* PbGe5 in P21: GGA-PBEsol volume per atom 22.6 Å³ per atom
* Pb3HfTi2O9 in No. 65: GGA-PBEsol volume per atom 12.8 Å³ per atom
* perovskite potassium trifluoronickelate: optB88-vdW (remark: doubtful) volume per atom 12.7 Å³ per atom
* carborundum in No. 15: LDA volume per atom 10.0 Å³ per atom [experiment: SiC (24-layer polytype, R3m): volume 10.37 Å³/atom (diffraction)]
* CeTi2Ga2Sb in No. 99, at 1 GPa: GGA-PBE volume per atom 21.3 Å³ per atom
* ZrGeSi2O8 in No. 143, at 4 GPa: r²SCAN volume per atom 16.7 Å³ per atom
* CaPbTi2O6 in No. 99, -2.4% uniaxial strain along [110]: LDA volume per atom 11.6 Å³ per atom
* AgIn in P3m1: MACE-MPA-0 (machine-learned potential) volume per atom 21.6 Å³ per atom
* Ga2NP in No. 160: PET-OMat-S (machine-learned potential) volume per atom 16.1 Å³ per atom
* TaWN2 in No. 174: SevenNet-0 (machine-learned potential) volume per atom 11.0 Å³ per atom
* AgCuCd in No. 74: PET-OMat-S (machine-learned potential) volume per atom 17.5 Å³ per atom
* Ge3Si3N8 in No. 6, +3% uniaxial strain along [100]: GGA-PBE volume per atom 11.8 Å³ per atom